Computed values

CaAgAs (P63mc)
functional: GGA-PBEsol
remark: without LO-TO splitting
highest Γ-point phonon frequency: 237 cm^-1

TlCdBiCl6 (P312)
functional: PET-OMAD-S (machine-learned potential)
remark: without LO-TO splitting
highest Γ-point phonon frequency: 242 cm^-1

GaAl3N2As2 (Cmm2)
functional: HSE
remark: without LO-TO splitting
highest Γ-point phonon frequency: 532 cm^-1

alpha-SnSe (Pnma), +1.6% uniaxial strain along [100]
functional: LDA
remark: without LO-TO splitting
highest Γ-point phonon frequency: 180 cm^-1

CsMgBr3 (P6_3/mmc)
functional: r²SCAN
remark: without LO-TO splitting
highest Γ-point phonon frequency: 327 cm^-1

Hf4AgGaN2 (P-6m2)
functional: PET-MAD-S 1.6 (machine-learned potential)
remark: without LO-TO splitting
highest Γ-point phonon frequency: 525 cm^-1

Ag5Cu3 (P4/mmm), +1.5% uniaxial strain along [110]
functional: GGA-PBEsol
remark: without LO-TO splitting
highest Γ-point phonon frequency: 232 cm^-1

AgCd2GaTe4 (I-42m), +1% biaxial strain in the (001) plane, other dimensions held
functional: GGA-PBEsol
remark: without LO-TO splitting
highest Γ-point phonon frequency: 189 cm^-1

Hf3Se4Te2 (P-3m1)
functional: rev-vdW-DF2
remark: without LO-TO splitting
highest Γ-point phonon frequency: 221 cm^-1

HfTi2Te6 (P-31m), -1% biaxial strain in the (0001) plane
functional: r²SCAN+D3(BJ)
remark: without LO-TO splitting
highest Γ-point phonon frequency: 255 cm^-1

TaNiGa (F-43m), +2% biaxial strain in the (001) plane
functional: GGA-PBEsol
remark: without LO-TO splitting
highest Γ-point phonon frequency: 264 cm^-1

MgZn5Se4Te2 (P31m)
functional: GGA-PBEsol
remark: without LO-TO splitting
highest Γ-point phonon frequency: 263 cm^-1

Pd2CuSn4 (R-3m), at 4 GPa
functional: HSE
remark: without LO-TO splitting
highest Γ-point phonon frequency: 231 cm^-1

InGa5N6 (P3m1)
functional: r²SCAN
remark: without LO-TO splitting
highest Γ-point phonon frequency: 741 cm^-1

RbSc2Cl7 (Cmmm)
functional: r²SCAN+D3(BJ)
remark: without LO-TO splitting
highest Γ-point phonon frequency: 309 cm^-1

ZnNiSb2 (P-3m1)
functional: SevenNet-0 (machine-learned potential)
remark: without LO-TO splitting
highest Γ-point phonon frequency: 218 cm^-1

Cu2ZrP2 (P-3m1), on the lattice of Cu2ZrAs2
functional: r²SCAN
remark: without LO-TO splitting
highest Γ-point phonon frequency: 298 cm^-1

Y3LuCo4 (Cm), at 7.5 GPa
functional: GGA-PBEsol
remark: without LO-TO splitting
highest Γ-point phonon frequency: 277 cm^-1

PbGa2Te4 (Cccm)
functional: r²SCAN
remark: without LO-TO splitting
highest Γ-point phonon frequency: 233 cm^-1

AlN (R3m)
functional: r²SCAN
remark: without LO-TO splitting
highest Γ-point phonon frequency: 876 cm^-1
measured: AlN (F-43m): highest zone-centre phonon 646 cm⁻¹ (film, infrared spectroscopic ellipsometry)

Sr2YAgSe4 (P2/m), at 2 GPa
functional: r²SCAN
remark: without LO-TO splitting
highest Γ-point phonon frequency: 202 cm^-1

Ta4ZnC2P (P-6m2)
functional: HSEsol
remark: without LO-TO splitting
highest Γ-point phonon frequency: 689 cm^-1

SrTiO3 (R-3), -1.5% biaxial strain in the (10-10) plane
functional: GGA-PBEsol
remark: without LO-TO splitting
highest Γ-point phonon frequency: 698 cm^-1
measured: unstrained SrTiO3 (cubic perovskite, Pm-3m): highest zone-centre phonon 546 cm⁻¹ (earlier experimental reports)

Cd6Te5Se (Cm), +1.5% biaxial strain in the (010) plane
functional: r²SCAN
remark: without LO-TO splitting
highest Γ-point phonon frequency: 167 cm^-1

RbNbSe3 (Cmc2_1), -1% biaxial strain in the (001) plane
functional: r²SCAN
remark: without LO-TO splitting
highest Γ-point phonon frequency: 326 cm^-1

Ba3Ca (Cmmm)
functional: PET-OMat-S (machine-learned potential)
remark: without LO-TO splitting
highest Γ-point phonon frequency: 114 cm^-1

HfZrMoRh (P4mm)
functional: GGA-PBEsol
remark: without LO-TO splitting
highest Γ-point phonon frequency: 217 cm^-1

MgTaIr2 (Pmmm)
functional: r²SCAN
remark: without LO-TO splitting
highest Γ-point phonon frequency: 354 cm^-1

RbPbIrH6 (P3m1)
functional: GGA-PBEsol
remark: without LO-TO splitting
highest Γ-point phonon frequency: 2024 cm^-1

Mg2CdHg2Te5 (R3m)
functional: GGA-PBEsol
remark: without LO-TO splitting
highest Γ-point phonon frequency: 264 cm^-1

ZnSnBi2 (I-42d)
functional: r²SCAN
remark: without LO-TO splitting
highest Γ-point phonon frequency: 170 cm^-1

NaSrAs (F-43m)
functional: PBEsol+D3
remark: without LO-TO splitting
highest Γ-point phonon frequency: 160 cm^-1